First-principles data

In3P2As (P3m1), under biaxial strain of +1.5% in the (0001) plane | SCAN | energy relative to the unstrained cell: 4.672 meV/atom | mean in-plane stress, positive in tension: 2.124 GPa
Mg3CdZn4O8 (Pm), +2% uniaxial strain along [001] | PBEsol+D3(BJ) | hole mass (harmonic mean over directions): 0.675 m_e
Cr5P4I4 (P3m1), +3% biaxial strain in the (0001) plane | HSE06 | calculated band gap: 0.00 eV
CoPd5Si2Ge (Amm2), -1% uniaxial strain parallel to [100] | PBEsol | longest distance from Ge to its first shell of neighbours: 2.656 Å | mean transverse strain: 0.435 %
antimony(III) bromide (SbBr3) (C2/m), -0.8% uniaxial strain parallel to [100] | r2SCAN+D4 | calculated smallest direct gap: 2.473 eV
GaScYN3 (Imm2) | PBEsol | lattice constant a: 3.194 Å | lattice constant b: 4.661 Å | lattice constant c: 9.490 Å | density: 5.773 g/cm³ | mean distance to the nearest neighbour: 2.190 Å
rhombohedral molybdenum(IV) sulfide, ε_biax = +1.5% in the (0001) plane, all other strains zero | GFN1-xTB (tight binding) (remark: doubtful: it relaxed to a cell whose proportions differ from the given one's by over 8%) | energy relative to the unstrained cell: 4.763 meV/atom | mean in-plane stress, positive in tension: 2.767 GPa
AlIn2Te2S2 (P3m1), external pressure of 3 GPa | PBE+D3(BJ) | volume: 25.8 Å³/atom
δ-tungsten mononitride (P-6m2), under biaxial strain of +1% in the (0001) plane | WC | volume: 10.3 Å³/atom; vs observed: unstrained WN (P-6m2): volume 10.23 Å³/atom (diffraction)
Ga2InP3 (P3m1) | GW (G₀W₀@LDA) | calculated band gap: 1.67 eV
ZnSn2Se3 (P-3m1) | optB86b-vdW (remark: doubtful) | density of states within about 0.2 eV of the Fermi level: 0.064 states/eV per atom
wurtzite aluminium antimonide | PET-OMat-S (machine-learned potential) | shear modulus (Hill average): 28.14 GPa | Young's modulus (Hill average): 70.38 GPa | energy relative to the zinc blende structure: 3.63 meV/atom; vs observed: AlSb (F-43m): shear modulus 33 GPa (polycrystal, 298 K); AlSb (zincblende, F-43m): Young's modulus 79.4 GPa (isotropic polycrystal average)